- WMo$_{3}$O$_{12}$ (Pm, No. 6), +2.4% biaxial strain in the (001) plane: rVV10 lowest optical phonon at the zone centre (negative if imaginary) 48.67 cm⁻¹
- TiCoCu (Imma, No. 74): r2SCAN lattice constant a 4.648 Å, lattice constant b 4.820 Å, lattice constant c 6.693 Å, density 7.546 g/cm³, mean distance to the nearest neighbour 2.482 Å
- RhCo (R-3m), -1% uniaxial strain along [1-100]: PBEsol density of states within about 0.2 eV of the Fermi level 1.525 states/eV per atom, mean Fermi velocity 3.596 10⁵ m/s, spin polarisation near the Fermi level -15.22 %, largest spin moment on one atom 1.707 μB, energy relative to the unstrained cell 1.444 meV/atom, uniaxial stress, positive in tension -3.678 GPa
- Cd$_{2}$PI (R3m, No. 160), -1.5% biaxial strain in the (0001) plane: PBE0 calculated band gap 1.44 eV
- WMoSe$_{4}$ (P$\bar{6}$m2, No. 187), +3.6% biaxial strain in the (0001) plane, other dimensions held: LDA (VWN) calculated band gap 0.56 eV; vs lab value: Mo0.5W0.5Se2 (monolayer, P63/mmc): optical gap 1.57 eV (monolayer, 300 K, photoluminescence)
- β-Si$_{3}$N$_{4}$, started as P63/m: MACE-MPA-0 (machine-learned potential) volume 10.6 Å³/atom; vs lab value: volume 10.39 Å³/atom (200 K, diffraction)
- GeSi$_{5}$ (P3m1, No. 156): PET-OMat-S (machine-learned potential) elastic constant C44 52.51 GPa, Poisson's ratio (Hill average) 0.214, Vickers hardness (empirical estimate) 8.801 GPa, longitudinal speed of sound in a polycrystal 7.535 km/s, transverse speed of sound in a polycrystal 4.544 km/s, elastic Debye temperature 543.1 K
- GeSi2O6 (C222), -2.25% uniaxial strain along [001]: PBE+D3(BJ) calculated band gap 4.50 eV
- 4H-ZnS (P6$_{3}$mc, No. 186), started as P63mc (form 2): revPBE (remark: doubtful: it includes the strain energy of another functional's geometry) energy relative to the P63mc (form 1) structure 0.74 meV/atom
- Ti$_{2}$WMoS$_{8}$ (P3m1, No. 156), +3.6% shear strain between [1-100] and [11-20]: PBE density of states within about 0.4 eV of the Fermi level 0.195 states/eV per atom
- Mg₂Cd₂SSeTe₂ (Pmm2, orthorhombic), biaxial ε_∥ = -0.5%, (001) plane: r2SCAN lattice constant a 4.374 Å, lattice constant b 8.794 Å, lattice constant c 6.180 Å, density 4.468 g/cm³, mean distance to the nearest neighbour 2.608 Å, shortest distance from Mg to its first shell of neighbours 2.499 Å
- LiNbS3 (R-3c): PBE formation energy -0.91 eV/atom